Calculated properties

Formula, Space group, expt., Functional, Remark, Magnetic moment [μ_B/atom]
GaV₄S₈, F4̄3m, saturation moment per atom = 0.062 μB, r2SCANh, -, 0.54
CsCl-type LuIr, -, -, optB88-vdW, -, 0.00
Cr2O3, R-3c, -, BLYP, in its own antiferromagnetic order, 0.00
SmRh2, Fd-3m, saturation moment per atom = 0.177 μB (cubic Laves), PBEsol, 4f moments left out, 0.00
rhodochrosite (MnCO3), R-3c, -, optB86b-vdW, in its own antiferromagnetic order, 0.00
MnB₄, P2₁/c, -, RPBE, -, 0.00
CdI2-type CoBr₂, -, -, r2SCAN0, in its own antiferromagnetic order, 0.00
kagome-staircase Ni₃V₂O₈, -, -, optB88-vdW, in its own antiferromagnetic order, 0.00
Cs2AgF4, Cmce, "saturation moment per atom = 0.1143 μB (K2NiF4-type layered perovskite, powder, 5 K, field-magnetization scan)", rev-vdW-DF2, in its own antiferromagnetic order, 0.00
GdCd4O(BO3)3, Cm, -, BEEF-vdW, -, 0.39
Ba2Cu3O4Cl2, I4/mmm, -, r2SCAN+rVV10, -, 0.09
L10 FePt, P4/mmm, net moment = 1.7 μB/atom, r2SCAN+rVV10, -, 1.77